Simulation summary

At the r2SCAN+SOC level, Ga2Sb4N3P3 (P3m1) shows an E<sub>form</sub> of 0.27 eV atom⁻¹.
At the PBEsol level, ordered Al<sub>0.5</sub>In<sub>2.5</sub>Zr<sub>2</sub> (No. 123) shows an E<sub>form</sub> of -0.26 eV atom⁻¹.
At the PBEsol level, NbMoC<sub>2</sub> (No. 187) (at 5 GPa) shows a volume of 10.3 A^3/atom.
According to r2SCAN+D3(BJ), HfSnSe2Te2 (Cm) (on the lattice of HfTiSe2Te2) has a calculated band-gap energy of 0.00 eV.
According to PBEsol, ZrHf<sub>2</sub>Pb<sub>2</sub>O<sub>8</sub> (No. 12) (at 5 GPa) has an orientationally averaged effective hole mass (harmonic average) of 0.744 mₑ and a median energy of optical excitations of 6.950 eV.
Measurements on unstrained ZnTiO3 (R-3) find a band gap of 3.1 eV. At the r²SCAN level, ilmenite-type ZnTiO3 (R-3) (+3% biaxial strain in the (0001) plane) shows a calculated direct band gap of 3.419 eV.
At the PBEsol level, MoAg<sub>4</sub>Te<sub>4</sub> (No. 121) shows a volume of 28.0 A^3/atom.
According to LDA, MoHfSnS<sub>6</sub> (No. 156) has an electronic density of states near the Fermi level (within about 0.2 eV) of 0.211 states/eV per atom.
According to HSE06, Al<sub>3</sub>Cr<sub>4</sub>Hf (No. 123) (remark: doubtful: it relaxed to a cell whose proportions differ from the given one's by over 8%) has an electronic density of states near the Fermi level (within about 0.2 eV) of 0.281 states/eV per atom, a near-E<sub>F</sub> spin polarization of -50.64 %, a G<sub>H</sub> of 76.88 GPa, a Hill-averaged Young's modulus of 177.0 GPa, a single-crystal elastic constant C11 of 144.3 GPa and a single-crystal elastic constant C12 of 35.40 GPa.
At the HSE06+D3(BJ) level, NbSe3 (P21/m) shows a calculated band-gap energy of 0.00 eV.
At the PBEsol level, U<sub>2</sub>O<sub>2</sub>Te (No. 139) shows a net magnetic moment μ of 1.19 μB per atom.
According to rVV10, C<sub>5</sub>H<sub>5</sub>ClISb (No. 11) (remark: doubtful) has an average electron effective mass of 0.96 mₑ.
At the HSE06 level, Sc<sub>2</sub>SbSe (No. 166) ((11-20) plane strained biaxially by -3.6%) shows a calculated band-gap energy of 0.00 eV.
At the LDA+U level, Mn<sub>3</sub>CaSiGe<sub>3</sub>O<sub>12</sub> (No. 148) (remark: not the ground state) shows a calculated band-gap energy of 1.65 eV.
According to r²SCAN, Mg<sub>3</sub>OSe<sub>2</sub> (No. 71) has a crystallographic density D<sub>x</sub> of 4.116 g/cm³, an average distance from each atom to its closest neighbor of 2.408 Å, a length of lattice vector a of 3.495 Å, a unit-cell parameter b of 5.185 Å, a c-axis lattice parameter of 10.99 Å and a ⟨d⟩ from the O site to its 6 NNs of 2.366 Å.
According to r²SCAN, Ti<sub>3</sub>Zr<sub>2</sub>Ge<sub>4</sub> (No. 14) ((001) plane strained biaxially by +2.4%) has a calculated band-gap energy of 0.00 eV.
According to PBEsol, NiAg (Pmma) (spins alternating (010) planes) has a near-E<sub>F</sub> spin polarization of -35.86 % and an E − E(FM start) of 0.94 meV per Ni atom.
According to PET-OMat-S (machine-learned potential), CSe<sub>2</sub> (No. 164) (remark: doubtful: it includes the strain energy of another functional's geometry) has an energy relative to the Pbcn phase of 656.3 meV/atom.
At the HSE06 level, Pt<sub>2</sub>RhFe<sub>3</sub> (No. 156) shows a net magnetic moment μ of 1.90 μB per atom.
According to LDA, PtIrSr<sub>2</sub>O<sub>6</sub> (No. 164) has a calculated band-gap energy of 0.00 eV.
When Ag (Fm-3m) is measured, the volume is 17.06 Å³/atom (diffraction). According to r2SCAN+D3(BJ), Ag (Im-3m) has a volume of 17.0 A^3/atom.
At the LDA level, Zr<sub>2</sub>HfCr<sub>2</sub>S<sub>8</sub> (No. 12) shows a net magnetic moment μ of 0.43 μB per atom.
According to evGW0@r2SCAN, Ag2CdGeS3Te (Cm) has a calculated direct band gap of 1.219 eV.
At the r²SCAN level, Mo<sub>4</sub>Al<sub>2</sub>Nb<sub>3</sub> (No. 164) (-3% uniaxial deformation along [1-100]) shows an electronic density of states near the Fermi level (within about 0.2 eV) of 0.575 states/eV per atom, an E<sub>strained</sub> − E<sub>unstrained</sub> of 8.585 meV/atom and a uniaxial stress σ (positive in tension) of -5.816 GPa.
At the r²SCAN level, ordered Si<sub>0.5</sub>Ge<sub>0.5</sub> (No. 91) shows a length of lattice vector a of 5.548 Å, a c-axis lattice parameter of 5.548 Å, a crystallographic density D<sub>x</sub> of 3.918 g/cm³ and an average distance from each atom to its closest neighbor of 2.385 Å.
At the r2SCAN+rVV10 level, PtSnTi<sub>2</sub>S<sub>8</sub> (No. 156) ((0001) plane strained biaxially by -1.6%) shows a calculated band-gap energy of 0.40 eV.
In the lab, WO3 (P21/c) at ambient pressure shows an electron mass of 0.9 m_e (298 K, approximate value). At the r²SCAN level, WO3 (Pm-3m) (at 20 GPa) (remark: doubtful) shows an average electron effective mass of 0.26 mₑ.
At the r²SCAN level, SnCdPbTe<sub>3</sub> (No. 44) shows an electronic density of states near the Fermi level (within about 0.2 eV) of 0.108 states/eV per atom.
According to GFN1-xTB (tight binding), SnMo<sub>2</sub>ZrSe<sub>8</sub> (No. 10) (at 4 GPa) has a volume of 19.4 A^3/atom.
According to MS-PBEl, Al<sub>2</sub>GaPdIr<sub>2</sub>Zr<sub>3</sub> (No. 38) has a reflectance (589 nm) of 55.40 %, a 589 nm refractive index of 3.968, an extinction coefficient κ (λ = 589 nm) of 3.303, a 193 nm refractive index of 1.318 and an extinction coefficient κ (λ = 193 nm) of 2.232.
At the PBEsol level, Sc<sub>2</sub>Ti<sub>6</sub>N (No. 164) shows a G<sub>H</sub> of 48.19 GPa, a Hill-averaged Young's modulus of 125.1 GPa, a single-crystal elastic constant C11 of 156.9 GPa, a single-crystal elastic constant C12 of 85.90 GPa, a single-crystal elastic constant C13 of 61.32 GPa and a single-crystal elastic constant C33 of 196.2 GPa.
According to HSE06+D3(BJ), VZrHfS<sub>6</sub> (No. 8) (FM spin arrangement) has a net magnetic moment μ of 0.11 μB per atom.